First-principles data

ordered Hf0.5Zr0.5GeO4 in C2/m, no. 12, +1% [010] uniaxial strain by DFT (r2SCAN) -> hole effective mass m_h* harmonically averaged over directions 1.713 m_e
Ga2AlPAs2 in Imm2, no. 44, biaxial ε_∥ = -1%, (001) plane by RPBE -> volume per atom 23.2 Å³/atom
hexagonal YFO in P63/mmc, no. 194 by DFT (r2SCAN) (remark: not the ground state) -> volume per atom 12.6 Å³/atom; vs lab value: YFeO3 (Pnma): volume 11.19 Å³/atom (diffraction)
HfZrI8 in P2 by PBE+D3(BJ) -> wavenumber of the lowest-lying optical phonon at the Brillouin zone centre (negative if imaginary) 25.93 cm^-1, average ε_∞ 5.497, n_∞ (orientational average) 2.345